DFT results

r²SCAN+D3(BJ)-ATM gives the (010) surface of BiNbO4 (space group C2/c, monoclinic) (16.8 Å thick) a calculated band gap of 2.88 eV. When bulk BiNbO4 (Pnna) is measured, the band gap is 3.08 eV (powder, diffuse reflectance).

HSE06 hybrid DFT predicts that the (100) surface of BaMg2PtAu (space group I4mm, tetragonal) (4.4 Å thick) has a calculated band gap of 0.00 eV.

HISS predicts that the (110) surface of FePt4Pd (space group P4/mmm, tetragonal) (5.8 Å thick) has a calculated band gap of 0.00 eV.

HISS predicts that the (11-20) surface of Mg2SeTe (space group P3m1) (6.6 Å film) has a calculated band gap of 3.77 eV.